Calculated properties

In the lab, Ag2O (P-3m1) shows a = 3.072, c = 4.941 Å (CdI2 type, phase obtained at high temperature and pressure). In the lab, Ag2O (cubic, Pn-3m) shows a density of 7.14 g/cm³ (289.65 K). Within DFT (LDA), hexagonal Ag2O in P-3m1 is found to have a mass per unit volume of 9.748 g/cc, a mean nearest-neighbour (NN) spacing of 2.269 angstrom, a cell parameter a of 3.039 angstrom, a cell parameter along the c axis of 4.934 angstrom and a mean O-site bond distance (CN = 6) of 2.269 angstrom.
Hf2GeSiO8 in Pmmm was studied in DFT-PBEsol, where its mass per unit volume equals 7.583 g/cc, its mean nearest-neighbour (NN) spacing equals 1.916 angstrom, its cell parameter a equals 3.005 angstrom, its lattice constant b equals 6.469 angstrom, its cell parameter along the c axis equals 6.599 angstrom and its mean Hf-site bond distance (CN = 6) equals 2.027 angstrom.
Measurements on SnSe2 (P-3m1) find a density of 6.01 g/cm³ (trigonal) and a = 3.811, c = 6.137 Å (powder X-ray diffraction). Within PBE+D3(BJ), 1T-SnSe2 is found to have a mass per unit volume of 6.000 g/cc, a mean nearest-neighbour (NN) spacing of 2.727 angstrom, a cell parameter a of 3.835 angstrom, a cell parameter along the c axis of 6.011 angstrom and a mean Se-site bond distance (CN = 3) of 2.727 angstrom.
tetragonal HfZr2TiS8 in P-4m2, no. 115 was studied in DFT-PBE, where its mass per unit volume equals 4.566 g/cc, its mean nearest-neighbour (NN) spacing equals 2.519 angstrom, its cell parameter a equals 4.363 angstrom, its cell parameter along the c axis equals 12.71 angstrom and its mean S-site bond distance (CN = 2) equals 2.519 angstrom.
Within DFT-PBE, hexagonal CaZrIr6Si4 in P6/mmm, no. 191 is found to have a mass per unit volume of 11.93 g/cc, a mean nearest-neighbour (NN) spacing of 2.551 angstrom, a cell parameter a of 5.501 angstrom, a cell parameter along the c axis of 7.416 angstrom and a mean Ir-site bond distance (CN = 8) of 2.596 angstrom.
tetragonal Ga3P2Sb in I-4m2, no. 119 was studied in DFT-PBEsol, where its mass per unit volume equals 4.793 g/cc, its mean nearest-neighbour (NN) spacing equals 2.423 angstrom, its cell parameter a equals 4.005 angstrom, its cell parameter along the c axis equals 16.97 angstrom and its mean P-site bond distance (CN = 4) equals 2.392 angstrom.
cubic SnHf5N8 in F-43m, no. 216 was studied in DFT-PBE, where its mass per unit volume equals 9.970 g/cc, its mean nearest-neighbour (NN) spacing equals 2.126 angstrom, its cell parameter a equals 9.079 angstrom and its average distance from the Hf site to its first coordination shell equals 2.181 angstrom.
Within DFT-PBEsol, tetragonal ordered AlP0.5As0.5 in P-4m2, no. 115 is found to have a mass per unit volume of 3.065 g/cc, a mean nearest-neighbour (NN) spacing of 2.400 angstrom, a cell parameter a of 3.942 angstrom, a cell parameter along the c axis of 5.574 angstrom and a mean Al-site bond distance (CN = 4) of 2.414 angstrom.
Experiment gives Cs2AgScCl6 (Fm-3m) a = 10.452 Å (elpasolite (cubic K2NaAlF6 type), powder X-ray diffraction). cubic Cs2AgScCl6 in Fm-3m, no. 225 was studied in DFT-PBEsol, where its mass per unit volume equals 3.813 g/cc, its mean nearest-neighbour (NN) spacing equals 2.732 angstrom, its cell parameter a equals 10.32 angstrom and its mean Sc-site bond distance (CN = 6) equals 2.476 angstrom.
orthorhombic ZrSi2O6 in C222, no. 21 was studied in DFT-PBEsol, where its mass per unit volume equals 2.622 g/cc, its mean nearest-neighbour (NN) spacing equals 1.658 angstrom, its cell parameter a equals 5.184 angstrom, its lattice constant b equals 9.908 angstrom, its cell parameter along the c axis equals 6.004 angstrom and its mean Zr-site bond distance (CN = 4) equals 1.946 angstrom.
In experiments on AgGaTe2 (chalcopyrite, I-42d), the density is 6.05 g/cm³ (X-ray). orthorhombic AgGaTe2 in Pmn21, no. 31 was studied in DFT-PBEsol, where its mass per unit volume equals 5.977 g/cc and its mean nearest-neighbour (NN) spacing equals 2.617 angstrom.
Within DFT-PBE, monoclinic Pd3PtGe2Si2 in Pm, no. 6 is found to have a mass per unit volume of 9.334 g/cc, a mean nearest-neighbour (NN) spacing of 2.475 angstrom, a cell parameter a of 5.698 angstrom, a lattice constant b of 3.600 angstrom, a cell parameter along the c axis of 6.207 angstrom and a β (conventional cell) of 90.25 degrees.